DFT results

Calculations on Ta2NbWMo2 [Cmm2] with PET-OMat-S (machine-learned potential) yield a G_VRH of 62.98 GPa, an E_VRH of 172.7 GPa, a ν_VRH of 0.371, a longitudinal sound speed in the polycrystalline material of 4.760 km s⁻¹, a speed of sound (shear waves, polycrystal) of 2.156 km s⁻¹ and a Debye temperature from elastic constants of 281.7 K. With DFT (PBE), we obtain for a neutral Ga-on-Sb antisite (Ga_Sb) (next to 3 Ga and 1 In) in InGa₂PSb₂ [P3m1] (24-atom host supercell) a density of states within about 0.4 eV of the Fermi energy of 0.229 states/eV per atom. Calculations on romarchite (SnO) with DFT-LDA yield a volume per atom of 17.0 Å3/atom. In the lab, it shows a volume of 17.46 Å³/atom (diffraction). Calculations on a neutral N vacancy (next to 1 Ge and 2 Si) in GeSiN2O [P21] (30-atom cell, from the pure elements) with DFT (PBE) (remark: doubtful: it includes the strain energy of another functional's geometry) yield a defect formation enthalpy ΔHf of 4.22 eV. With DFT (PBEsol), we obtain for an atomically thin sheet of SnSSe (remark: doubtful) a conduction band minimum below the vacuum level of 5.39 eV. With DFT (PBE), we obtain for La2FeAlO6 [R-3] (remark: not the ground state; doubtful) an electron effective mass of 2.46 m_0. Calculations on N on the C site (N_C) (next to 1 Nb and 3 Si) in NbSiC₂ [P6₃mc] (1 of 16 replaced) with DFT (PBE) yield a substitution energy E_sub of -0.93 eV. With DFT (PBEsol), we obtain for RhCuAl₄(100) surface [I422] (12.0 Å thick film) a surface energy per unit area of 1.73 J/m^2.